First-principles data

Calculations on the (11-20) face of MgS2Te2Zn3 (P3m1) (slab thickness = 6.3 Å) with PBE yield an ionization potential of 5.51 eV.
Calculations on substitutional O on the N site (site 4 of 4) in AlGa5N6 (R3) (with 16.7% oxygen) with PBE yield a unit cell dimension a of 5.594 Å, a c of 15.88 Å, an average nearest-neighbor distance at the 4-coordinate dopant site of 2.034 Å and a lattice volume change on a per-atom basis of 3.351 %.
Calculations on a two-dimensional (2D) nanosheet of IMoP (P6_3mc) (1L nanosheet) with LDA (remark: doubtful) yield a workfunction of 5.00 eV.
With PBEsol, we obtain for a neutral As vacancy (site 2 of 5) in As5GaIn4 (Cm) (pure-element reservoirs, 30-atom supercell) a formation enthalpy of 2.18 eV.
Calculations on a neutral native N interstitial in AlN2Sc (P4/mmm) (pure-element reservoirs, 32-atom supercell) with r2SCAN yield a formation enthalpy of 1.59 eV.
Calculations on neutral Ga on the In site (site 1 of 2) in AlGaIn2O6 (R3) (pure-element reservoirs, 40-atom supercell) with PBEsol yield a formation enthalpy of -0.49 eV.
With PBEsol, we obtain for substitutional C on the N site (next to 1 In, 4 Sc and 1 Y) in InN5Sc2Y2 (I4/mmm) (with 20% carbon) (remark: doubtful: the moment doesn't fit the electron count, so bands are partly filled on this k-mesh) a M_tot per cell of 0.755 Bohr magnetons and a max. atomic spin moment ms of 0.163 Bohr magnetons.
Calculations on substitutional F on the O site in RhO2 (rhodium dioxide) (P4_2/mnm) (site fraction 1/16) with optB88-vdW (remark: doubtful: it includes the strain energy of another functional's geometry) yield a substitution energy of -0.62 eV.
With PBE, we obtain for the (110) face of HfSi4Ti (F222) (slab thickness = 4.2 Å) a workfunction of 3.67 eV.
Calculations on substitutional As on the S site in a sheet of SSe3W2 (with 25% arsenic) with r2SCAN (remark: doubtful: the moment doesn't fit the electron count, so bands are partly filled on this k-mesh) yield a M_tot per cell of 0.555 Bohr magnetons and a max. atomic spin moment ms of 0.100 Bohr magnetons.
With PBEsol, we obtain for Nb2C (diniobium carbide) (P-3m1) (remark: doubtful) an average vF of 2.804 10⁵ m/s.
Calculations on a neutral N vacancy (site 5 of 6) in Mo5N8W3 (Cm) (pure-element reservoirs, 32-atom supercell) with PET-OMAD-S (machine-learned potential) yield a formation enthalpy of 2.18 eV.
With HSE06, we obtain for a two-dimensional (2D) nanosheet of SSeW (P-3m1) (1L nanosheet) a calculated band-gap energy of 2.40 eV. Experiment gives SSeW (P3m1) an optical gap of 1.89 eV (film, 1 layer, 4 K, reflectance contrast and photoluminescence).
With PBE, we obtain for BInPSb (P3m1) a unit cell dimension a of 3.926 Å, a c of 6.671 Å, a ρ of 5.190 g/cm³, a mean NN distance of 2.218 Å and a minimum distance between any two atoms of 1.985 Å.
Calculations on CrFeAs2 (Pmc21) with SevenNet-l3i5 (machine-learned potential) (remark: doubtful: it relaxed to a cell whose proportions differ from the given one's by over 8%; without LO-TO splitting) yield a top zone-centre optical mode of 253 cm-1.
Calculations on a neutral O vacancy (site 2 of 6) in Ba2O9SrTi3 (P4mm) (30 atoms/cell) with r2SCAN (remark: doubtful: the moment doesn't fit the electron count, so bands are partly filled on this k-mesh) yield a calculated largest gap near EF of 2.205 eV and a calculated occupied-unoccupied gap of 0.000 eV.